Q: What does HSE give for B-type Sc2O3 in C2/m (at 3 GPa)?
A: The unit-cell parameter a is 13.14 Å, the b-axis lattice constant is 3.175 Å, the unit-cell parameter c is 7.948 Å, the ρ is 4.215 g/cm^3, the mean nearest-neighbour (NN) spacing is 2.060 Å and the min. Sc–1NN distance is 2.024 Å.
Experimentally, Sc2O3 (monoclinic, C2/m) at ambient pressure has a density of 4.163 g/cm³.

Task: estimate the r²SCAN result for AlNi4Ti2Zn in P-3m1, No. 164.
Answer: unit-cell parameter a 3.991 Å, unit-cell parameter c 7.536 Å, ρ 6.754 g/cm^3, mean nearest-neighbour (NN) spacing 2.431 Å, min. Zn–1NN distance 2.398 Å and longest Zn bond length in the first coordination shell 2.398 Å

Q: What does HSE06+D3 give for C18H12P4 in P-1, No. 2?
A: The unit-cell parameter a is 5.412 Å, the b-axis lattice constant is 8.585 Å, the unit-cell parameter c is 10.16 Å, the ρ is 1.303 g/cm^3, the mean nearest-neighbour (NN) spacing is 1.201 Å and the min. C–1NN distance is 1.082 Å.

Q: What does GGA-PBEsol give for BaLaMn2S5 in P4/mmm, No. 123 (-1.5% biaxial strain in the (001) plane)?
A: The unit-cell parameter a is 4.608 Å, the unit-cell parameter c is 8.899 Å, the ρ is 4.802 g/cm^3, the mean nearest-neighbour (NN) spacing is 2.491 Å, the min. S–1NN distance is 2.306 Å and the longest S bond length in the first coordination shell is 2.329 Å.

Q: What does r²SCAN give for C2N3Ti5 in Immm, No. 71 (-3% biaxial strain in the (001) plane)?
A: The unit-cell parameter a is 2.929 Å, the b-axis lattice constant is 4.140 Å, the unit-cell parameter c is 15.37 Å, the ρ is 5.443 g/cm^3, the mean nearest-neighbour (NN) spacing is 2.070 Å and the min. Ti–1NN distance is 2.070 Å.

Q: What does HSE give for O8Sn3Ti in Immm, No. 71 (+2% biaxial strain in the (001) plane)?
A: The unit-cell parameter a is 6.402 Å, the b-axis lattice constant is 6.793 Å, the unit-cell parameter c is 6.624 Å, the ρ is 6.134 g/cm^3, the mean nearest-neighbour (NN) spacing is 2.024 Å and the min. Ti–1NN distance is 1.975 Å.

Task: estimate the HSE result for AgAl2Cu3Ga2Te8 in C2, No. 5 (+1.6% biaxial strain in the (001) plane).
Answer: unit-cell parameter a 8.716 Å, b-axis lattice constant 12.62 Å, unit-cell parameter c 8.499 Å, ρ 5.372 g/cm^3, mean nearest-neighbour (NN) spacing 2.641 Å and min. Te–1NN distance 2.611 Å

Task: estimate the HSE result for AsBaCuOSr in Pm, No. 6 (Pm order with 57% unlike pairs).
Answer: unit-cell parameter a 6.834 Å, b-axis lattice constant 4.129 Å, unit-cell parameter c 8.561 Å, ρ 5.485 g/cm^3 and mean nearest-neighbour (NN) spacing 2.346 Å

Q: What does r²SCAN give for TaNiPt in C2/m?
A: The unit-cell parameter a is 4.695 Å, the b-axis lattice constant is 8.242 Å, the unit-cell parameter c is 9.155 Å, the ρ is 16.30 g/cm^3, the mean nearest-neighbour (NN) spacing is 2.584 Å and the conventional-cell β is 90.26 degrees.

Q: What does r²SCAN give for Ga4Al2N5P in Cm?
A: The unit-cell parameter a is 12.14 Å, the b-axis lattice constant is 3.272 Å, the unit-cell parameter c is 7.770 Å, the ρ is 4.834 g/cm^3, the mean nearest-neighbour (NN) spacing is 1.961 Å and the conventional-cell β is 105.1 degrees.

Task: estimate the r2SCAN+D3(BJ) result for Hf2NbS8Sn in P2/m, No. 10 (+2% uniaxial strain along [001]).
Answer: unit-cell parameter a 5.835 Å, b-axis lattice constant 3.549 Å, unit-cell parameter c 12.78 Å, ρ 5.178 g/cm^3, mean nearest-neighbour (NN) spacing 2.509 Å and min. Nb–1NN distance 2.486 Å

Task: estimate the r²SCAN result for ordered Hf0.5Ti2.5Sn2 in P4/m, No. 83 (+0.75% biaxial strain in the (001) plane).
Answer: unit-cell parameter a 7.453 Å, unit-cell parameter c 3.584 Å, ρ 7.444 g/cm^3, mean nearest-neighbour (NN) spacing 2.781 Å, min. Sn–1NN distance 2.754 Å and longest Sn bond length in the first coordination shell 2.937 Å

Task: estimate the r²SCAN result for SSe3Sn5Te in I4mm, No. 107 (at 1.5 GPa).
Answer: unit-cell parameter a 4.248 Å, unit-cell parameter c 30.30 Å, ρ 6.014 g/cm^3, mean nearest-neighbour (NN) spacing 2.830 Å, min. Sn–1NN distance 2.683 Å and longest Sn bond length in the first coordination shell 3.505 Å

Q: What does HSE give for HgSe7TeZn7 in P3m1, No. 156?
A: The unit-cell parameter a is 4.102 Å, the unit-cell parameter c is 27.02 Å, the ρ is 5.646 g/cm^3 and the mean nearest-neighbour (NN) spacing is 2.490 Å.

Q: What does r²SCAN give for Co8NbTaW2 in P3m1, No. 156?
A: The unit-cell parameter a is 4.673 Å, the unit-cell parameter c is 7.633 Å, the ρ is 12.80 g/cm^3, the mean nearest-neighbour (NN) spacing is 2.455 Å, the min. Ta–1NN distance is 2.726 Å and the longest Ta bond length in the first coordination shell is 2.891 Å.

Q: What does r²SCAN give for CoCu4Al7 in Cmm2 (at 8 GPa)?
A: The unit-cell parameter a is 4.568 Å, the b-axis lattice constant is 8.205 Å, the unit-cell parameter c is 8.321 Å, the ρ is 5.346 g/cm^3, the mean nearest-neighbour (NN) spacing is 2.366 Å and the min. Cu–1NN distance is 2.284 Å.

Q: What does HSE give for corundum-type Mg4Ta2O9 in P-3c1 (at 3 GPa)?
A: The unit-cell parameter a is 5.125 Å, the unit-cell parameter c is 13.93 Å, the ρ is 6.319 g/cm^3, the mean nearest-neighbour (NN) spacing is 1.955 Å, the min. O–1NN distance is 1.894 Å and the longest O bond length in the first coordination shell is 2.176 Å.
As measured, Mg4Ta2O9 (Nb2Mn4O9 type, P-3c1) at ambient pressure has a = 5.17, c = 14.143 Å.

Task: estimate the r²SCAN result for Cu2GeTe4Zn in Ama2, No. 40 (+1.5% uniaxial strain along [010]).
Answer: unit-cell parameter a 8.527 Å, b-axis lattice constant 8.659 Å, unit-cell parameter c 11.87 Å, ρ 5.879 g/cm^3, mean nearest-neighbour (NN) spacing 2.585 Å and min. Zn–1NN distance 2.633 Å
When unstrained Cu2GeTe4Zn (stannite, I-42m) is measured, the density is 6.067 g/cm³ (300 K, X-ray).

Task: estimate the r2SCAN+rVV10 result for GeBi2Te4 in R-3m.
Answer: unit-cell parameter a 4.331 Å, unit-cell parameter c 42.06 Å, ρ 7.299 g/cm^3, mean nearest-neighbour (NN) spacing 3.025 Å, min. Ge–1NN distance 2.996 Å and longest Ge bond length in the first coordination shell 2.996 Å
Experimentally, it has a = 4.324, c = 41.38 Å (hexagonal) and a density of 7.512 g/cm³ (trigonal, calculated from X-ray cell).

Q: What does r2SCAN+rVV10 give for C10H10FeN4O10 in P-1, No. 2 (at 1.5 GPa)?
A: The unit-cell parameter a is 4.651 Å, the b-axis lattice constant is 6.232 Å, the unit-cell parameter c is 11.96 Å, the ρ is 2.150 g/cm^3, the mean nearest-neighbour (NN) spacing is 1.174 Å and the min. N–1NN distance is 1.030 Å.
Experiment gives C10H10FeN4O10 (P-1) a = 4.929, b = 6.426, c = 12.281 Å (single crystal, 298 K, single-crystal X-ray diffraction, on the paper's own axes).

Q: What does r2SCAN+rVV10 give for Mo2ReTe8V in Imm2, No. 44 (-2% biaxial strain in the (010) plane)?
A: The unit-cell parameter a is 3.463 Å, the b-axis lattice constant is 28.59 Å, the unit-cell parameter c is 6.013 Å, the ρ is 8.089 g/cm^3, the mean nearest-neighbour (NN) spacing is 2.687 Å and the min. Re–1NN distance is 2.672 Å.

Task: estimate the r²SCAN result for Ru2NiAl3 in P4/mmm (-1.6% uniaxial strain along [001]).
Answer: unit-cell parameter a 2.991 Å, unit-cell parameter c 8.542 Å, ρ 7.427 g/cm^3, mean nearest-neighbour (NN) spacing 2.536 Å, min. Al–1NN distance 2.522 Å and longest Al bond length in the first coordination shell 2.991 Å

Task: estimate the GGA-PBEsol result for Fe5Ir in Amm2 (remark: doubtful).
Answer: unit-cell parameter a 3.960 Å, b-axis lattice constant 2.515 Å, unit-cell parameter c 12.98 Å, ρ 12.11 g/cm^3 and mean nearest-neighbour (NN) spacing 2.429 Å

Q: What does r2SCAN+D3(BJ) give for AgO7S2Ta in Cmcm, No. 63 (+1.6% biaxial strain in the (100) plane)?
A: The unit-cell parameter a is 10.61 Å, the b-axis lattice constant is 7.819 Å, the unit-cell parameter c is 7.281 Å, the ρ is 5.112 g/cm^3, the mean nearest-neighbour (NN) spacing is 1.692 Å and the min. O–1NN distance is 1.491 Å.

Q: What does GGA-PBEsol give for UCo4B in P6/mmm (remark: doubtful)?
A: The unit-cell parameter a is 4.799 Å, the unit-cell parameter c is 6.851 Å, the ρ is 11.78 g/cm^3 and the mean nearest-neighbour (NN) spacing is 2.203 Å.

Q: What does HSE give for AgAl2CuS4 in I-42m, No. 121 (at 20 GPa)?
A: The unit-cell parameter a is 5.005 Å, the unit-cell parameter c is 10.67 Å, the ρ is 4.394 g/cm^3, the mean nearest-neighbour (NN) spacing is 2.194 Å, the min. Cu–1NN distance is 2.178 Å and the longest Cu bond length in the first coordination shell is 2.178 Å.

Task: estimate the r²SCAN result for Cd2Hg4S3Se3 in P1, No. 1.
Answer: unit-cell parameter a 7.401 Å, b-axis lattice constant 7.401 Å, unit-cell parameter c 7.409 Å, ρ 6.816 g/cm^3 and mean nearest-neighbour (NN) spacing 2.583 Å

Q: What does GGA-PBEsol give for BiEu2Sb2 in Immm, No. 71 (+2% uniaxial strain along [010])?
A: The unit-cell parameter a is 4.356 Å, the b-axis lattice constant is 7.833 Å, the unit-cell parameter c is 8.780 Å, the ρ is 8.385 g/cm^3, the mean nearest-neighbour (NN) spacing is 3.210 Å and the min. Bi–1NN distance is 3.200 Å.

Q: What does GGA-PBEsol give for Ba3Fe3Si2TaO14 in P321 (spins parallel)?
A: The unit-cell parameter a is 8.548 Å, the unit-cell parameter c is 5.208 Å, the ρ is 5.243 g/cm^3 and the mean nearest-neighbour (NN) spacing is 1.870 Å.
When Ba3Fe3Si2TaO14 (P321) is measured, a = 8.523, c = 5.235 Å (295 K, X-ray powder diffraction).

Task: estimate the HSE result for BiLaRb2S4 in P2/m, No. 10.
Answer: unit-cell parameter a 7.321 Å, b-axis lattice constant 4.234 Å, unit-cell parameter c 8.055 Å, ρ 4.516 g/cm^3, mean nearest-neighbour (NN) spacing 2.988 Å and conventional-cell β 107.6 degrees

Task: estimate the r²SCAN result for K4Pt2SeTe3 in Cm, No. 8 (-0.8% biaxial strain in the (100) plane).
Answer: unit-cell parameter a 8.807 Å, b-axis lattice constant 10.11 Å, unit-cell parameter c 7.796 Å, ρ 5.394 g/cm^3, mean nearest-neighbour (NN) spacing 2.915 Å and min. Pt–1NN distance 2.518 Å

Task: estimate the GGA-PBEsol result for Au2Bi2In in P21/m, No. 11 (-0.8% biaxial strain in the (100) plane).
Answer: unit-cell parameter a 5.858 Å, b-axis lattice constant 4.479 Å, unit-cell parameter c 9.725 Å, ρ 12.06 g/cm^3, mean nearest-neighbour (NN) spacing 2.812 Å and min. Au–1NN distance 2.762 Å